formula, space group, method, volume per atom [Å³ per atom], experiment
zinc metagermanate ilmenite, -, HSE06, 9.9, -
AlMn8NbHf2, "P3m1, trigonal", r2SCAN, 14.9, -
BaCuSF, P4/nmm, HSE06, 19.2, -
CrB-type calcium monosilicide, "Cmcm, orthorhombic", r2SCAN, 23.7, volume 24.22 Å³/atom (diffraction)
Pd2Na2Sb, "C2/c, monoclinic", r2SCAN, 22.1, -
nickel tellurite, "Pnma, orthorhombic", r²SCANh, 11.6, -
AlZn3Sr2, "P-6m2, hexagonal", r2SCAN, 25.5, -
PbNa2Br4, "Cmmm, orthorhombic", HSEsol, 31.2, -
Au8GeS6, Pna21, r2SCAN, 23.1, -
TiBa2Si2O8, "P4bm, tetragonal", r2SCAN, 14.7, volume 14.54 Å³/atom (diffraction)
BiRhMg, "F-43m, cubic", r²SCAN+rVV10, 21.1, -
SnSe2, P21/c, r²SCAN+rVV10, 33.3, SnSe2 (P-3m1): volume 25.74 Å³/atom (diffraction)
W4ZrO12, "P2_1/c, monoclinic", r²SCAN+rVV10, 11.8, -
Sb4O5I2, "P2_1/c, monoclinic", r²SCAN+D4, 22.6, -
strontium indate, "P6_3, hexagonal", r²SCANh, 16.8, SrIn2O4 (Pnma): volume 13.10 Å³/atom (diffraction)
Ge3TeSe2, "P3m1, trigonal", r²SCAN+rVV10, 24.3, -